orthorhombic Ba2SiO4 (space group Pnma), at 2 GPa / DFT-PBEsol / V/N: 15.4 Å³ per atom [experiment: Ba2SiO4 (Pnma) at ambient pressure: volume = 15.84 Å³/atom (diffraction)]
FePS3 (space group C2/m), +2.4% biaxial strain in the (001) plane / optB88-vdW (remark: not the ground state) / V/N: 20.3 Å³ per atom [experiment: unstrained FePS3 (C2/m): volume = 19.57 Å³/atom (diffraction)]
2H-silicon carbide (space group P63mc), ε_biax = +1% in the (0001) plane / DFT-PBEsol (remark: without LO-TO splitting) / highest optical phonon frequency at Γ: 817 cm^-1 [experiment: unstrained SiC (3-layer polytype, F-43m): highest zone-centre phonon = 795 cm⁻¹ (Raman)]
Zn3Cd3S4Se2 (space group P3m1) / PET-MAD-S 1.6 (machine-learned potential) / modulus of rigidity (Hill average): 20.97 GPa / modulus of elasticity (Hill average): 56.43 GPa / second-order elastic constant C11: 86.98 GPa / second-order elastic constant C12: 46.53 GPa / second-order elastic constant C13: 42.62 GPa / second-order elastic constant C33: 112.8 GPa
Cd2Zn2S3Se (space group P3m1) / DFT-PBE (remark: doubtful: it includes the strain energy of another functional's geometry) / E_form: -0.66 eV atom⁻¹
GaIn2Se3 (space group P-3m1) / revPBE / V/N: 25.6 Å³ per atom
Ti3HfO8 (space group C2/m), +3.6% biaxial strain in (001), no Poisson relaxation / DFT (LDA) / calculated electronic band gap: 1.67 eV
BaCuP (space group P63/mmc), -0.5% uniaxial strain along [0001] / DFT-PBE / density of states within about 0.2 eV of the Fermi energy: 0.190 states/eV per atom
NbZrO4 (space group P-4m2) / DFT-PBEsol / E_form: -2.99 eV atom⁻¹
NbZrHf2O8 (space group P-4m2), ε_biax = -1% in the (110) plane / rev-vdW-DF2 (remark: doubtful) / density of states within about 0.4 eV of the Fermi energy: 0.259 states/eV per atom
defect chalcopyrite zinc indium selenide, ε_biax = +0.75% in the (001) plane / DFT-HSE06 / calculated electronic band gap: 1.96 eV [experiment: unstrained ZnIn2Se4 (I-4): band gap = 1.82 eV]
Ta2As3P (space group Cm), ε_[001] = -2%, uniaxial / DFT-PBEsol / E(ε) − E(0): 5.780 meV per atom / uniaxial stress σ (positive in tension): -5.429 GPa
Al2AsSb (space group R3m), +1.6% biaxial strain in (0001), no Poisson relaxation / PET-OMat-S+D3(BJ) (machine-learned potential) (remark: without LO-TO splitting) / highest optical phonon frequency at Γ: 352 cm^-1
thallous iodide (TlI), 2D sheet, both in-plane lattice constants changed by +0.5% / DFT-PBE (remark: without LO-TO splitting) / highest optical phonon frequency at Γ: 83 cm^-1
B2 ZrCu, ε_biax = -1.5% in the (111) plane / DFT-PBEsol / calculated electronic band gap: 0.00 eV
GeGaSbSe4 (space group I-4m2) / DFT-PBEsol / E_form: -0.21 eV atom⁻¹
LuScMgO4 (space group I4mm) / DFT-PBEsol / harmonic average of the effective mass of holes over crystal directions: 1.176 mₑ
Bi2LaLi3 (space group P-3m1), ε_biax = +2% in the (0001) plane / r2SCAN+D3(BJ)-ATM / lowest q = 0 optical phonon frequency ν_opt (minus sign if imaginary): 63.00 cm^-1
SnGeSi2O8 (space group Pm), ε_biax = +2% in the (001) plane / DFT-PBEsol / maximum first-shell bond length around oxygen: 2.091 angstrom / strain perpendicular to the (001) plane: -2.086 %
SnPbSSe (space group Amm2), ε_[100] = -2%, uniaxial / DFT (LDA) / harmonic average of the effective mass of holes over crystal directions: 0.125 mₑ
InGaAsSb (space group Pmm2) / DFT-PBEsol / V/N: 28.4 Å³ per atom
tantalum phosphide (TaP) (space group P-62m) / DFT-PBE / density of states within about 0.2 eV of the Fermi energy: 0.345 states/eV per atom
Zn2CdTe3 (space group C222) / AM05 (remark: doubtful: the gap is so narrow that the bands may be inverted) / conduction-band effective mass: 0.05 mₑ
NbTa (space group Cmmm) / DFT-r2SCAN / V/N: 18.0 Å³ per atom
vacancy-ordered double perovskite cesium hexachlorotitanate, under 1.5 GPa / DFT-PBE / lowest q = 0 optical phonon frequency ν_opt (minus sign if imaginary): 55.84 cm^-1
Al6CoRh5 (space group Cmmm) / PET-OMat-S (machine-learned potential) / V/N: 13.2 Å³ per atom
calcium peroxide (CaO2) (space group I4/mmm) / MACE-MPA-0 (machine-learned potential) / V/N: 12.8 Å³ per atom
V3WSeTe7 (space group Pm) / r2SCAN+rVV10 / minimum distance from Te to its nearest neighbors: 2.626 angstrom / maximum first-shell bond length around tellurium: 2.831 angstrom
GaIn2P3 (space group Imm2), ε_[001] = -2.4%, uniaxial / DFT (LDA) / V/N: 22.9 Å³ per atom
SnZrS2Se2 (space group P-3m1) / PBE+D3(BJ) / theoretical density: 5.050 g/cm^3 / ⟨d_NN⟩: 2.635 angstrom / lattice parameter a: 3.724 angstrom / unit-cell edge length c: 11.83 angstrom / avg. NN distance at the Sn site (6 neighbors): 2.695 angstrom
TlZnScC2 (space group P-4m2), under 5 GPa / DFT (LDA) / V/N: 14.9 Å³ per atom
LiC (space group Immm), ε_biax = +2% in the (010) plane / DFT-PBEsol / lowest q = 0 optical phonon frequency ν_opt (minus sign if imaginary): 265.8 cm^-1 / average electronic part of the relative permittivity: 3.347 / directionally averaged long-wavelength refractive index: 1.829